DFT results

WC-type ruthenium monoboride
functional: PBEsol
atomic volume: 9.9 Å^3/atom

GaTlSSe (space group P6_3mc)
functional: LDA
atomic volume: 24.4 Å^3/atom

InCuSiS4 (space group I-4)
functional: PBEsol
atomic volume: 21.2 Å^3/atom

Ca2OsO6 (calcium osmium oxide) (space group P-3)
functional: MACE-MPA-0 (machine-learned potential)
atomic volume: 12.2 Å^3/atom

β-Co2As2O7 (space group C2/m)
functional: HSE06
atomic volume: 12.0 Å^3/atom
expt.: Co2As2O7 (P-1): volume 11.81 Å³/atom (295 K, diffraction)

HgCu2GeSSe3 (space group Cm), external pressure of 2 GPa
functional: PET-OMat-S (machine-learned potential)
atomic volume: 22.3 Å^3/atom

HfZr2RuN4 (hafnium zirconium ruthenium nitride) (space group P-6m2)
functional: PET-MAD-S 1.6 (machine-learned potential)
atomic volume: 11.3 Å^3/atom

Zn3Se2Te (space group P3m1)
functional: PET-OMAD-S (machine-learned potential)
atomic volume: 24.2 Å^3/atom

cubic niobium nitride
functional: rev-vdW-DF2
atomic volume: 10.7 Å^3/atom
expt.: volume 10.50 Å³/atom (diffraction)

LaZn2Ge2 (lanthanum zinc germanide) (space group P-3m1)
functional: PBEsol
atomic volume: 21.3 Å^3/atom

Mo3S3Se2Te (space group P3m1), +0.8% [1-100] uniaxial strain
functional: r²SCAN+D3(BJ)
atomic volume: 19.9 Å^3/atom

intermetallic Sc2Ru3Pt (space group R-3m)
functional: SevenNet-0 (machine-learned potential)
atomic volume: 16.9 Å^3/atom